Calculated properties

Crystal, Symmetry, System, Functional, Remark, Average volume per atom [Å³/atom], expt.
monoclinic Sn4SSeTe2, Pm, biaxially strained by -0.8% in the (001) plane, MACE-MPA-0 (machine-learned potential), doubtful: it relaxed to a cell whose proportions differ from the given one's by over 8%, 30.7, -
SiO2, P6222, -0.8% biaxial strain in the (10-10) plane, non-SCC DFTB (tight binding), -, 12.9, unstrained SiO2 (P6222): volume = 13.23 Å³/atom (diffraction)
orthorhombic SrCu2O3, Cmmm, biaxially strained by -1.2% in the (010) plane, r²SCAN, -, 13.0, -
PdAu, R-3m, +1.6% biaxial strain in the (0001) plane, r²SCAN, -, 16.5, -
trigonal Hf3Fe6Sn2C, P-3m1, -, PET-OMat-S (machine-learned potential), -, 13.9, -
triclinic Ag2InAlO4, P-1, P-1 ordered phase, SevenNet-l3i5 (machine-learned potential), -, 13.3, -
orthorhombic RhS2, Pnnm, -, PBE, -, 16.7, RhS2 (Pa-3): volume = 14.52 Å³/atom (diffraction)
tetragonal Pb3ZnSnS5, I4mm, under 2 GPa pressure, PBEsol, -, 23.1, -